Simulation summary

formula; space group; case; theory; result; expt.
SmCo2C2; I4/mmm; -; PBEsol, harmonic; "lowest optical phonon at Γ (negative if imaginary) by PBEsol 100 cm⁻¹; highest phonon at Γ without the LO shift by PBEsol 635 cm⁻¹; lowest phonon among the waves that double the cell (negative if imaginary) by PBEsol 43 cm⁻¹; most imaginary phonon (negative, or 0 if there is none) by PBEsol 0 cm⁻¹; top of the phonon spectrum by PBEsol 635 cm⁻¹; mean phonon frequency by PBEsol 335 cm⁻¹"; -
ThRhSb; P63mc; element: Sb; PBEsol, harmonic; "lowest optical phonon at Γ (negative if imaginary) by PBEsol 74 cm⁻¹; highest phonon at Γ without the LO shift by PBEsol 192 cm⁻¹; lowest phonon among the waves that double the cell (negative if imaginary) by PBEsol 18 cm⁻¹; top of the phonon spectrum by PBEsol 203 cm⁻¹"; -
ZrGe; Fm-3m; element: Ge; PBEsol, harmonic; "lowest optical phonon at Γ (negative if imaginary) by PBEsol 252 cm⁻¹; highest phonon at Γ without the LO shift by PBEsol 252 cm⁻¹; lowest phonon among the waves that double the cell (negative if imaginary) by PBEsol 98 cm⁻¹; most imaginary phonon (negative, or 0 if there is none) by PBEsol 0 cm⁻¹; top of the phonon spectrum by PBEsol 252 cm⁻¹; mean phonon frequency by PBEsol 181 cm⁻¹"; -
BaSiN2; Cmce; -; PBEsol, harmonic; "lowest optical phonon at Γ (negative if imaginary) by PBEsol 74 cm⁻¹; highest phonon at Γ without the LO shift by PBEsol 1060 cm⁻¹; lowest phonon among the waves that double the cell (negative if imaginary) by PBEsol 45 cm⁻¹; most imaginary phonon (negative, or 0 if there is none) by PBEsol 0 cm⁻¹; top of the phonon spectrum by PBEsol 1060 cm⁻¹; mean phonon frequency by PBEsol 416 cm⁻¹"; -
ThPtSi; P-6m2; at: A; PBEsol, harmonic; "lowest optical phonon at Γ (negative if imaginary) by PBEsol 49 cm⁻¹; highest phonon at Γ without the LO shift by PBEsol 317 cm⁻¹; lowest phonon among the waves that double the cell (negative if imaginary) by PBEsol 39 cm⁻¹; most imaginary phonon (negative, or 0 if there is none) by PBEsol 0 cm⁻¹; top of the phonon spectrum by PBEsol 356 cm⁻¹; mean phonon frequency by PBEsol 146 cm⁻¹"; -
ZrAs2; P4/nmm; -; PBEsol, harmonic; "lowest optical phonon at Γ (negative if imaginary) by PBEsol 71 cm⁻¹; highest phonon at Γ without the LO shift by PBEsol 234 cm⁻¹; lowest phonon among the waves that double the cell (negative if imaginary) by PBEsol 36 cm⁻¹; most imaginary phonon (negative, or 0 if there is none) by PBEsol 0 cm⁻¹; top of the phonon spectrum by PBEsol 241 cm⁻¹; mean phonon frequency by PBEsol 167 cm⁻¹"; ZrAs2 (orthorhombic PbCl2-type, Pnma): highest zone-centre phonon 276 cm⁻¹ (single crystal, 300 K, polarised Raman scattering)
antiperovskite Sc3InN; -; -; PBEsol, harmonic; "lowest optical phonon at Γ (negative if imaginary) by PBEsol 153 cm⁻¹; highest phonon at Γ without the LO shift by PBEsol 488 cm⁻¹; lowest phonon among the waves that double the cell (negative if imaginary) by PBEsol 111 cm⁻¹; most imaginary phonon (negative, or 0 if there is none) by PBEsol 0 cm⁻¹; top of the phonon spectrum by PBEsol 494 cm⁻¹; mean phonon frequency by PBEsol 250 cm⁻¹"; -
PaUCo2; P2221; -; PBEsol, harmonic; "lowest optical phonon at Γ (negative if imaginary) by PBEsol 45 cm⁻¹; highest phonon at Γ without the LO shift by PBEsol 233 cm⁻¹; lowest phonon among the waves that double the cell (negative if imaginary) by PBEsol 33 cm⁻¹; most imaginary phonon (negative, or 0 if there is none) by PBEsol 0 cm⁻¹; top of the phonon spectrum by PBEsol 235 cm⁻¹; mean phonon frequency by PBEsol 136 cm⁻¹"; -